Calculated properties

Within GGA-PBEsol, NbV in Pm-3m is found to have a density of states within about 0.2 eV of the Fermi level of 1.788 states/eV per atom, a mean Fermi velocity of 4.177 10⁵ m/s, a shear modulus (Hill average) of 22.31 GPa, a Young's modulus (Hill average) of 64.34 GPa, an elastic constant C11 of 266.3 GPa and an elastic constant C12 of 144.6 GPa. Experiment gives NbV (alloy, Im-3m) a shear modulus of 39.7 GPa (Hill average of constants from in-situ neutron diffraction) and a Young's modulus of 109.7 GPa (Hill average of constants from in-situ neutron diffraction).
MoSSe in P6_3mc was studied in PBE+D3(BJ), where its calculated smallest direct gap equals 1.576 eV.